Crystal & Symmetry & System & Method & Remark & Result & experimental value \\
\hline
C4H10N2O4 & P212121 & -0.5% biaxial strain in the (001) plane & HSE06+D3 & - & largest H–ligand distance in the first coordination shell 1.093 Å & - \\
In2SnC & P63/mmc & - & DFT (LDA) & - & formation energy per atom 0.63 eV atom⁻¹ & - \\
SrMgLa2O5 & Immm & - & DFT-PBEsol & - & formation energy per atom -3.12 eV atom⁻¹ & - \\
AlB2-type NbB2 & P6/mmm & sheared by +4.5% between the [11-20] and [0001] axes & AM05 & - & near-Fermi-level density of states (DOS, window half-width ≈ 0.2 eV) 0.348 states/eV per atom; Fermi-surface average of v_F 8.000 10⁵ m/s & - \\
TiSn3O8 & Immm & (001)-plane biaxial strain: +2% & DFT-r2SCAN & doubtful: two programs disagree under PBEsol & strain energy per atom 14.91 meV atom⁻¹ & - \\
Sc2TiZnN & P4/mmm & -1.5% uniaxial strain parallel to [001] & DFT-r2SCAN & - & average Poisson strain 0.321 % & - \\
Mn3Sn2 & Pnma & (001)-plane biaxial strain: -2.25% & DFT-HSE06 & - & near-Fermi-level density of states (DOS, window half-width ≈ 0.4 eV) 0.370 states/eV per atom; spin polarization P close to the Fermi level -12.94 %; highest spin moment of any atom 4.304 μB & unstrained Mn3Sn2 (Pnma): ordered moment 2.3 μB (powder, for Mn, neutron diffraction at low temperature) \\
Ba2TiSnO6 & Fm-3m & -1.5% biaxial strain in the (001) plane & SevenNet-l3i5 (machine-learned potential) & - & strain energy per atom 5.778 meV atom⁻¹; average in-plane stress (tensile positive) -4.572 GPa & - \\